Calculated properties

Formula; Space group; Case; expt.; Functional; Remark; Result
Ti2TaPd3Si2Ge; Pm, monoclinic; -; -; SevenNet-0 (machine-learned potential); -; formation energy -0.7 eV/atom
Cu; -; thin film exposing the (111) face, thickness ≈ 10 Å; -; DFT-PBE; -; WF 4.8 eV
Ni3Sn2S2; R-3m, rhombohedral; -; volume = 16.19 Å³/atom (diffraction); DFT-PBE; -; average volume per atom 17 Å3/atom
FeCuIr4Se8; F-43m, cubic; neutral vacancy on the selenium sublattice (V(Se)) (next to 1 Fe and 3 Ir), vs. pure elements, 28 atoms/cell; -; DFT-PBE; not the ground state; E_form 3.1 eV
AgPd2AuSn2(10-10) surface; P-3m1, trigonal; thickness t = 16.1 Å; -; DFT-PBEsol; doubtful: the cells may differ in a second way, such as a distortion that only some of them made, so their differences needn't come from the stated change; DOS within ~0.2 eV of EF 0.347 states/eV per atom
TaAs(1 1 0) surface; I4_1md, tetragonal; thickness t = 3.6 Å; -; DFT-PBE; -; WF 4.3 eV
ordered In0.5Ga0.5S0.5Se0.5; R3m, rhombohedral; 2D sheet, 3-layer stack; -; r2SCAN+D3(BJ); doubtful; electron affinity (EA) 5.2 eV
CsGaS2-mC16(0 0 1) surface; -; thickness t = 8.3 Å; -; DFT-PBE; -; "mean NN distance 2.579 Å; film thickness measured between the outermost atomic centers 7.334 Å; minimum atomic pair distance r_min 2.141 Å"
Ta2Si; I4/mcm, tetragonal; neutral vacancy on the silicon sublattice (V(Si)), 24-atom supercell, Ta-rich conditions; -; PET-MAD-S 1.6 (machine-learned potential); -; E_form 1.3 eV
Al5InN6; C2/m, monoclinic; -; -; DFT-PBEsol; -; "unit-cell parameter a 5.107 Å; lattice constant b 8.855 Å; unit-cell edge length c 5.099 Å; calculated density 5.099 g cm⁻³; mean NN distance 2.002 Å; mean interatomic distance between indium and its 6 nearest neighbouring atoms 2.193 Å"
ZrSnO4; P21/c; -; -; DFT-PBEsol; doubtful: the cell and its end members may not have kept one structure; energy of mixing ΔE_mix (reference states: SnO2 and ZrO2, both in space group Pa-3) 61.65 meV atom⁻¹
VB2; Cmmm, orthorhombic; -; VB2 (P6/mmm): volume = 7.93 Å³/atom (295 K, diffraction); MACE-MPA-0 (machine-learned potential); -; average volume per atom 8 Å3/atom
ordered NiGe0.5Si0.5; P2_1/m, monoclinic; -; -; PET-OMat-S (machine-learned potential); -; "GH 55.36 GPa; E_VRH 147.4 GPa"
hexagonal close-packed Pd(10-10) surface; -; thickness t = 4.7 Å; Pd (fcc, Fm-3m): mean surface energy = 2.1 J/m²; DFT-PBEsol; -; surface energy σ 1.6 J m⁻²
ordered In0.75Ga0.25Se0.75Te0.25; -; 2D sheet; -; DFT-PBEsol; -; theoretical bandgap energy 1.7 eV
ZrTi2N3; Immm; (010) surface, 4.4 Å film; -; DFT-PBE; -; DOS within ~0.2 eV of EF 0.537 states/eV per atom
AlBN2; -; oxygen incorporated on the nitrogen sublattice (O(N)) (next to 2 B) in a sheet, substituted fraction x = 1/16; -; DFT-HSE06; -; ionization energy 2.3 eV
alpha-quartz SiO2(0001) surface; P3_221, trigonal; thickness t = 10.9 Å; SiO2 (quartz, P3121): mean surface energy = 0.78 J/m² (powder); SevenNet-l3i5 (machine-learned potential); -; surface energy σ 2.2 J m⁻²
AlIn4GaSe6; -; 2D sheet; -; DFT-PBE; doubtful; electron affinity (EA) 4.3 eV
As2Te3; -; neutral vacancy on the tellurium sublattice (V(Te)) (site 2 of 2) in a sheet, 30-atom supercell; -; HSE06@PBE; -; "theoretical largest eigenvalue gap in the neighborhood of the Fermi level 1.696 eV; theoretical occupied-unoccupied gap 1.696 eV"
Li3AlGa2S3Se3(0 1 0) surface; Cm, monoclinic; thickness t = 16.5 Å; -; HSE06@PBE; -; theoretical smallest direct gap 2.207 eV
NbReSi; P31m, trigonal; antimony incorporated on the silicon sublattice (Sb(Si)) (6-fold site), substituted fraction x = 1/9; -; DFT-PBEsol; doubtful: it includes the strain energy of another functional's geometry; energy of substitution 2.8 eV
BiSbTa2Se8; -; 2D sheet; -; RPBE; -; DOS within ~0.4 eV of EF 0.269 states/eV per atom
ordered MoS0.25Se1.75; P3m1, trigonal; neutral vacancy on the molybdenum sublattice (V(Mo)) (site 3 of 4), 36-atom supercell; -; r2SCAN+D3(BJ); doubtful: the moment doesn't fit the electron count, so bands are partly filled on this k-mesh; "total magnetic moment per cell 0.739 Bohr magnetons; largest local magnetic moment (spin contribution) 0.107 Bohr magnetons"